First-principles data

PBE predicts that rhombohedral TiSn3S7Te (No. 160) ((0001) biaxial strain, ε = -1.5%) has a V/N of 24 Å³ per atom. PBE+D3(BJ) gives trigonal ordered InTe0.5Se0.25S0.25 (No. 156) ((0001) biaxial strain, ε = +1.5%) a unit cell dimension a of 4.194 Å, a cell parameter along the c axis of 16.62 Å, a calculated density of 5.413 g/cm^3, a mean NN distance of 2.729 Å, a shortest Se–X distance (X in the first shell) of 2.693 Å and a maximum distance from Se to its first-shell neighbors of 2.693 Å. MACE-MPA-0 (machine-learned potential) gives rhombohedral FeNi2TeO6 (No. 146) (remark: without LO-TO splitting) a top zone-centre optical mode of 654 cm⁻¹. WC gives ZrSiC2 (P3m1) a hole eff. mass (directional harmonic avg.) of 0.727 m₀. PBE predicts that KLaHf2O6 (P4/mmm) has a wavenumber of the lowest-lying optical phonon at the Brillouin zone centre (negative if imaginary) of -73.97 cm⁻¹. SevenNet-0 (machine-learned potential) predicts that rhombohedral ordered Na0.5Li0.5NbO3 (No. 155) has a V/N of 12 Å³ per atom. r2SCAN gives 2H-gallium(III) antimonide a compression modulus of 54 GPa. When GaSb (4-coordinated, F-43m) is measured, the bulk modulus is 56.1 GPa. rev-vdW-DF2 predicts that A15 Ti3Pt has a DOS within ~0.2 eV of EF of 1.229 states/eV per atom. PBE predicts that monoclinic TiGe2O6 (No. 5) has an electron band mass of 1.51 m₀. PBE predicts that 2H-germanium has a V/N of 24 Å³ per atom. In experiments on Ge (Fd-3m), the volume is 22.64 Å³/atom (298 K, diffraction). MACE-MPA-0 (machine-learned potential) gives orthorhombic ordered Ca0.5Sr0.5HfO3 (No. 38) a formation enthalpy of -3.5 eV per atom. PBEsol predicts that tetragonal Cr3MnGaSn (No. 99) (using the Cr3MnGaAl cell parameters) has a mean NN distance of 2.423 Å and a ⟨d⟩ from the Sn site to its 14 NNs of 2.749 Å.